Calculations on the (101̄0) facet of trigonal SiGe₅C₆ in P31m (slab thickness = 9.5 Å) with DFT-LDA yield an electron affinity of 4.36 eV. With DFT (PBEsol), we obtain for a neutral Si antisite on the Co site (Si_Co) in rhombohedral cobalt nickel silicide (CoNiSi₄) in R3̄m (24-atom host supercell, chemical potentials taken from the elemental phases) a formation energy of 3.73 eV. As measured, bulk YTaO4 (P2/c) has a band gap of 5.1 eV (powder, absorption edge and luminescence excitation). Calculations on the (100) facet of monoclinic YTaO₄ (yttrium tantalate) in P2₁ (slab thickness = 10.2 Å) with HSE06@PBE yield a calculated band gap of 4.81 eV. Calculations on rhombohedral InBP₂ in R3m with DFT (PBEsol) (remark: doubtful) yield a density of states within about 0.2 eV of the Fermi level of 0.072 states/eV per atom. Calculations on monoclinic ZrHfGeSi₃N₈ in Pm with r2SCAN+D3(BJ) (remark: doubtful: it includes the strain energy of another functional's geometry) yield a formation energy of -1.06 eV per atom. Calculations on a nanosheet of rhombohedral InSbSe₃ in R3m (1 monolayer) with MS2 (remark: doubtful: it includes the strain energy of another functional's geometry) yield a cleavage energy of 0.01 J/m². With DFT (r2SCAN), we obtain for the (10-10) surface of KAlMo2O8 in P-3m1 (9.7 Å film) a calculated band gap of 0.70 eV. Calculations on the (101) surface of BaCr2As2 in I4/mmm (3.8 Å film) with DFT-LDA (remark: not the ground state) yield a net magnetic moment of 1.57 μB per atom. With PBE+D3(BJ), we obtain for a Ga atom occupying a W lattice site (Ga_W) (site 2 of 2) in orthorhombic niobium tungsten molybdenum selenide (NbW₂MoSe₈) in Pmm2 (substituted fraction x = 1/4) a density of states within about 0.4 eV of the Fermi level of 0.333 states/eV per atom. Calculations on the (110) facet of tetragonal intermetallic MoNi₄ in I4/m (slab thickness = 4.1 Å) with DFT-LDA yield a density of states within about 0.2 eV of the Fermi level of 1.303 states/eV per atom. Calculations on MgCeLuGe2 in Cmmm with r2SCAN+D3(BJ) yield a density of states within about 0.4 eV of the Fermi level of 0.776 states/eV per atom, a spin polarisation near the Fermi level of 60.23 % and a largest spin moment on one atom of 0.768 μB. Calculations on a neutral N-site vacancy (V_N) (site 1 of 6) in trigonal indium gallium nitride (In₂GaN₃) in P3m1 (periodic cell with 36 atoms) with AM05 yield a calculated widest gap near the Fermi level of 0.658 eV and a calculated gap between filled and empty levels of 0.000 eV. Calculations on Al5InPAs5 in Pm with WC (remark: doubtful: it includes the strain energy of another functional's geometry) yield an energy of mixing from In6PAs5 and Al6PAs5 in the Pm structure of 11.58 meV/atom. Calculations on tetragonal yttrium aluminum nitride (YAlN₂) in P4/mmm with DFT (PBEsol) yield a volume of 11.9 Å³ per atom. With SevenNet-l3i5 (machine-learned potential), we obtain for BaSrZr2O6 in Pmn21 a volume of 14.9 Å³ per atom. Calculations on the (010) facet of monoclinic Sc₂GeHfO₇ in Cm (slab thickness = 13.2 Å) with r2SCAN+rVV10 yield a calculated smallest direct gap of 4.419 eV. With r2SCAN+D3(BJ), we obtain for rock-salt SrTe in Fm-3m a volume of 37.0 Å³ per atom. Calculations on a neutral C vacancy (site 2 of 3) in Ti3W3C5 in Cm (33-atom cell) with DFT (PBEsol) yield a mean outward shift of the defect site's first shell of neighbours of 0.035 Å and a largest shift of a host atom of 0.071 Å. Calculations on a nanosheet of Ga₇AlTe₂Se₂S₄ with DFT (PBEsol) (remark: doubtful) yield an electron affinity of 4.02 eV. With DFT (r2SCAN), we obtain for a neutral Ba-site vacancy (V_Ba) (site 1 of 2) in orthorhombic barium zirconium titanium oxide (Ba₃ZrTi₂O₉) in Amm2 (periodic cell with 30 atoms) a calculated widest gap near the Fermi level of 2.855 eV and a calculated gap between filled and empty levels of 0.000 eV. Calculations on an Y atom occupying a Sr lattice site (Y_Sr) in tetragonal strontium palladium germanide (SrPd₂Ge₂) in I4/mmm (substituted fraction x = 1/5) with SevenNet-0 (machine-learned potential) yield a substitution energy of -0.34 eV. With DFT-LDA, we obtain for the (0001) facet of hexagonal intermetallic Pt₂Sn₃ in P6₃/mmc (slab thickness = 19.5 Å) a density of states within about 0.2 eV of the Fermi level of 0.403 states/eV per atom. Calculations on Si3GeO8 in P3m1 with SevenNet-0 (machine-learned potential) (remark: doubtful: the cell and its end members may not have kept one structure) yield an energy of mixing from SiO2 and GeO2 in the P63/mmc structure of 9.254 meV/atom. Calculations on a (001) thin film of SrS (strontium sulphide) (~9 Å thick) with DFT (r2SCAN) yield an electron affinity of 1.80 eV.